{"formula": "BaIn2(P2O7)2", "sg": "C2/c, #15", "xc": "r2SCAN", "atomic volume [Å³ per atom]": 13.4}
{"formula": "Sr3MnTa2O9", "sg": "P-3m1, #164", "xc": "r²SCAN+U", "atomic volume [Å³ per atom]": 13.3}
{"formula": "TaVO4", "sg": "P2/c, #13", "xc": "r²SCAN+U", "atomic volume [Å³ per atom]": 10.9}
{"formula": "SrLaFeO4", "sg": "I4mm, #107", "xc": "r²SCAN+U", "atomic volume [Å³ per atom]": 13.6}
{"formula": "Cr2(SO4)3", "sg": "R-3", "xc": "r²SCAN+U", "atomic volume [Å³ per atom]": 12.4, "lab value": "volume = 12.30 Å³/atom (diffraction)"}
{"formula": "CoV2S4", "sg": "C2/m, #12", "xc": "r2SCAN", "atomic volume [Å³ per atom]": 16.2}
{"formula": "TlYTe2", "sg": "R-3m, #166", "xc": "r²SCAN+rVV10", "atomic volume [Å³ per atom]": 34.1}
{"formula": "CsYbBr3", "sg": "Pm-3m, #221", "xc": "r²SCAN+rVV10", "atomic volume [Å³ per atom]": 36.1}
{"formula": "AgSb2F12", "sg": "P-1, #2", "xc": "r²SCAN+rVV10", "atomic volume [Å³ per atom]": 13.7, "lab value": "volume = 14.65 Å³/atom (diffraction)"}
{"formula": "InAlN2", "sg": "I-42d, #122", "xc": "r2SCAN", "atomic volume [Å³ per atom]": 12.7}
{"formula": "K2NaGaP2", "sg": "Ibam, #72", "xc": "r²SCAN+rVV10", "atomic volume [Å³ per atom]": 24.9, "lab value": "volume = 25.56 Å³/atom (diffraction)"}
{"formula": "AgCr2S4", "sg": "Fd-3m, #227", "xc": "r2SCAN", "atomic volume [Å³ per atom]": 18.6}
{"formula": "LaCO", "sg": "C2/m, #12", "xc": "r2SCAN", "atomic volume [Å³ per atom]": 17.3}
{"formula": "Bi4SiSe7", "sg": "P-3m1, #164", "xc": "r²SCAN+rVV10", "atomic volume [Å³ per atom]": 27.6}
{"formula": "DyAl3(BO3)4", "sg": "R32", "xc": "r2SCAN", "atomic volume [Å³ per atom]": 9.0, "lab value": "volume = 9.02 Å³/atom (100 K, diffraction)"}
{"formula": "NaCu2NbS4", "sg": "Ama2, #40", "xc": "r2SCAN", "atomic volume [Å³ per atom]": 23.9, "lab value": "volume = 23.76 Å³/atom (293 K, diffraction)"}
{"formula": "CuScAs2O7", "sg": "C2", "xc": "r2SCAN", "atomic volume [Å³ per atom]": 12.6}
{"formula": "Ba4ZrTi3O12", "sg": "I4mm, #107", "xc": "r2SCAN", "atomic volume [Å³ per atom]": 13.4}
{"formula": "Zr3Cu", "sg": "P4/mmm, #123", "xc": "r2SCAN", "atomic volume [Å³ per atom]": 20.2}
{"formula": "Pb2HgO2Cl2", "sg": "C2/m", "xc": "r²SCAN+rVV10", "atomic volume [Å³ per atom]": 21.5}
{"formula": "Cd(OH)Cl", "sg": "P63mc", "xc": "r²SCAN+rVV10", "atomic volume [Å³ per atom]": 14.7, "lab value": "volume = 14.87 Å³/atom (diffraction)"}
{"formula": "MgFeF4", "sg": "Cmmm", "xc": "r²SCAN+U", "atomic volume [Å³ per atom]": 11.6}
{"formula": "chalcopyrite LiInTe2", "xc": "r²SCAN+rVV10", "atomic volume [Å³ per atom]": 32.7}
{"formula": "Fe2SiO4", "sg": "Pnma, #62", "xc": "r²SCAN+U", "atomic volume [Å³ per atom]": 11.1, "lab value": "volume = 10.96 Å³/atom (296 K, diffraction)"}